Calculated properties

As measured, unstrained SiC (8-layer polytype, P63mc) has a volume of 10.34 Å³/atom (diffraction). Within PET-OMAD-S (machine-learned potential), 8H-SiC (-1.5% uniaxial strain along [0001]) is found to have a V/N of 10.2 Å³ per atom. Within GGA-PBEsol, Cd3HgTe4 [P-43m] is found to have a V/N of 34.0 Å³ per atom. Within PET-OMat-S (machine-learned potential), RbMnTe2 [No. 119] (+3% biaxial strain in the (100) plane) is found to have a V/N of 36.4 Å³ per atom. Hf3SnO8 [No. 215] was studied in r²SCAN, where its V/N equals 10.9 Å³ per atom. Experiment gives FeAs (Pnma) at ambient pressure a volume of 13.81 Å³/atom (diffraction). MnP-type FeAs (at 10 GPa) was studied in CHGNet 0.3.0 (machine-learned potential), where its V/N equals 12.5 Å³ per atom. Within GGA-PBEsol, K3TaNb2O9 [No. 8] (+2% biaxial strain in the (001) plane) is found to have a V/N of 13.1 Å³ per atom. Within GGA-PBEsol, PbSi5C2Ge4 [No. 6] is found to have a V/N of 18.0 Å³ per atom. Within PBE+D3(BJ), Ca2ZnF6 [No. 71] is found to have a V/N of 12.7 Å³ per atom.